Computed values

Within PBEsol+D3(BJ), trigonal ordered Na<sub>0.75</sub>Li<sub>0.25</sub>S [No. 156] (+1% equibiaxial strain in (0001)) is found to have a volume per atom of 19.6 Å^3/atom.
Within PET-MAD-S 1.6 (machine-learned potential), tetragonal niobium phosphide [No. 109] (-0.75% equibiaxial strain in (110)) is found to have a volume per atom of 15.8 Å^3/atom.
tetragonal ordered Ba<sub>0.5</sub>Ca<sub>0.5</sub>ZrO<sub>3</sub> [No. 123] was studied in LAK, where its volume per atom equals 14.7 Å^3/atom.
Within PET-OMAD-S+D3(BJ) (machine-learned potential), tetragonal tin dioxide [No. 137] is found to have a volume per atom of 11.2 Å^3/atom. As measured, SnO2 (P42/mnm) has a volume of 11.97 Å³/atom (diffraction).
Within Tersoff (force field), cubic zinc oxide [No. 216] is found to have a volume per atom of 11.8 Å^3/atom. Measurements on ZnO (P63mc) find a volume of 11.90 Å³/atom (293 K, diffraction).
Within PBE, orthorhombic PtRu<sub>2</sub>GaAl<sub>2</sub> [No. 65] (at p = 7.5 GPa) is found to have a volume per atom of 13.5 Å^3/atom.
Within PBE+D3(BJ), Cd4S2SeTe [Pm] (at 0.5 GPa) is found to have a volume per atom of 28.1 Å^3/atom.
orthorhombic TaNb<sub>2</sub>P<sub>3</sub> [No. 71] was studied in PBE, where its volume per atom equals 16.5 Å^3/atom.